Simulation summary

CsCl-type RuAl / PET-MAD-S 1.6 (machine-learned potential) / atomic volume: 13.2 Å³/atom [experiment: volume = 13.39 Å³/atom (diffraction)]
cubic BaTiO3 in Pm-3m / BLYP / atomic volume: 13.5 Å³/atom [experiment: volume = 12.86 Å³/atom (diffraction)]
half-Heusler IrTiSb in F4̄3m, cubic / PET-OMat-S (machine-learned potential) / atomic volume: 19.6 Å³/atom
SnVNb₂O₈ in Imm2, orthorhombic / r²SCAN / atomic volume: 11.7 Å³/atom
Pb₄PdFe in I422, tetragonal / GGA-PBEsol / atomic volume: 22.3 Å³/atom
AuAg3 in P63/mmc / EAM (force field) / atomic volume: 16.9 Å³/atom
Ba2SrZrTi2O9 in P-3m1 / MACE-MPA-0+D3(BJ) (machine-learned potential) / atomic volume: 13.3 Å³/atom
ScYN₂ in C2/m, monoclinic / GGA-PBE / atomic volume: 13.2 Å³/atom
MoW₂O₉ in P3̄m1, trigonal / optB88-vdW / atomic volume: 14.1 Å³/atom
ordered W₀.₅Mo₀.₅S₂ in P6̄m2, hexagonal / PBE+D3(BJ) / atomic volume: 17.4 Å³/atom
Ga₂AlIn₃S₃Se₃ in Cm, monoclinic / PBE+D3(BJ) / atomic volume: 25.2 Å³/atom
Zr₄CAs₄ in I4/mmm, tetragonal / SevenNet-0 (machine-learned potential) / atomic volume: 26.9 Å³/atom
GeSi3 in P2/m / revPBE / atomic volume: 21.6 Å³/atom
Cu₂AgCo in P6̄m2, hexagonal / MACE-MPA-0 (machine-learned potential) / atomic volume: 13.5 Å³/atom
Pt2GeSi in Pmn21 / GGA-PBEsol / atomic volume: 15.5 Å³/atom
Si₆GeCSn₄ in C2, monoclinic / GGA-PBEsol / atomic volume: 22.4 Å³/atom
MoW₂Nb in Imm2, orthorhombic / PET-OMAD-S (machine-learned potential) / atomic volume: 16.0 Å³/atom
Ti₄PbSrBa₂O₁₂ in Cm, monoclinic / PBEsol+U (remark: doubtful) / atomic volume: 12.5 Å³/atom
sodium niobate in R3c, rhombohedral / PET-OMAD-S (machine-learned potential) / atomic volume: 12.0 Å³/atom [experiment: volume = 11.93 Å³/atom (84 K, diffraction)]
alpha-calcium fluoride / r²SCAN / atomic volume: 13.4 Å³/atom [experiment: volume = 13.58 Å³/atom (diffraction)]
As in Cmce / PBE+D3(BJ) / atomic volume: 21.7 Å³/atom [experiment: volume = 22.43 Å³/atom (diffraction)]
Bi₂MnCa in P4/nmm, tetragonal / PET-OMat-S (machine-learned potential) (remark: not the ground state) / atomic volume: 27.9 Å³/atom [experiment: volume = 28.05 Å³/atom (diffraction)]
L12 GaPt₃ in Pm3̄m, cubic / MACE-MPA-0 (machine-learned potential) / atomic volume: 15.3 Å³/atom [experiment: GaPt3 (P4/mbm): volume = 14.76 Å³/atom (diffraction)]
SnGeO4 in Cmmm / r²SCAN / atomic volume: 10.7 Å³/atom